Computed values

| compound | symmetry | case | theory | result | experimental value |
|---|---|---|---|---|---|
| ScPtSb | F-43m | with the lattice vectors of ScNiSb | HSE06 | calculated E_g 1.3 eV | - |
| titanium monoaluminide | I41/amd | - | PET-OMAD-S (machine-learned potential) | bulk modulus B_0 105 GPa | TiAl (γ, P4/mmm): bulk modulus 110 GPa (298 K) |
| WMo2 | I4/mmm | - | PBE | atomic volume 16 Å^3/atom | - |
| Ga2AlN3 | P3m1 | - | AM05 | calculated minimum direct energy gap 2.393 eV | Ga2AlN3 (alloy, P63mc): band gap 4.09 eV (film, photoluminescence peak) |
| antifluorite disodium selenide | - | [001] axis strained uniaxially by +1.5% | LDA | atomic volume 25 Å^3/atom | unstrained Na2Se (Fm-3m): volume 26.31 Å³/atom (diffraction) |
| Ti2CuAl | P3m1 | - | PBE | DOS within ~0.2 eV of E_F 0.577 states/eV per atom; average v_F 2.676 10⁵ m/s | - |
| GaAl2P2Sb | Cm | - | PET-OMat-S (machine-learned potential) | elastic-constant Debye temperature T_D 381.4 K | - |
| BeZnS2 | P-4m2 | -2.4% uniaxial strain along [001] | HSE06 | calculated minimum direct energy gap 4.094 eV | - |